crystal & symmetry & case & theory & atomic volume [A^3/atom] & expt. \\
\hline
ordered In$_{0.75}$Ga$_{0.25}$Se$_{0.5}$S$_{0.5}$ & R3m, #160 & under uniaxial strain of +1.5% in the [11$\bar{2}$0] direction & HSE06+D3(BJ) & 25.7 & - \\
IrAgS$_{2}$ & R3m, #160 & - & r2SCAN & 17.6 & - \\
ZrBa$_{2}$GeO$_{6}$ & Fm$\bar{3}$m, #225 & - & r2SCAN+rVV10 & 13.1 & - \\
CuFeBa$_{4}$O$_{6}$ & C2/m, #12 & - & PET-OMat-S (machine-learned potential) & 18.2 & - \\
HgCuLiSiS$_{4}$ & I$\bar{4}$, #82 & - & r2SCAN+SOC & 19.8 & - \\
MoCs$_{2}$OBr$_{5}$ & I4mm, #107 & - & CHGNet 0.3.0 (machine-learned potential) & 37.1 & - \\
ordered Cd$_{0.8}$Zn$_{0.2}$Se$_{0.4}$Te$_{0.6}$ & Imm2, #44 & - & Stillinger-Weber (force field) & 30.2 & - \\
ZnBiP & I212121 & - & PBEsol & 22.8 & - \\
ordered PdIn$_{0.5}$Al$_{0.5}$ & P6$_{3}$/mmc, #194 & - & PBEsol & 16.6 & - \\
HfNi2Si2 & I4/mmm & - & optB86b-vdW & 13.5 & - \\
TeOF$_{2}$ & Pca2$_{1}$, #29 & - & r2SCAN+D3(BJ) & 16.1 & TeOF2 (P21): volume = 15.07 Å³/atom (diffraction) \\
zinc-blende BeS & F$\bar{4}$3m, #216 & under uniaxial strain of -2% in the [110] direction & PBEsol & 14.0 & - \\
InNb$_{5}$ & P$\bar{6}$2m, #189 & - & PET-OMat-S (machine-learned potential) & 19.1 & - \\
Pt$_{3}$Ru$_{6}$NbTa$_{2}$ & C2/m, #12 & - & r2SCAN+SOC & 14.7 & - \\
ordered Cs$_{1.5}$Rb$_{0.5}$AuAs & Pm, #6 & - & r2SCAN+SOC & 36.1 & - \\
ordered CsNa$_{1.5}$Li$_{0.5}$As$_{0.5}$P$_{0.5}$ & Pm, #6 & - & LDA & 28.8 & - \\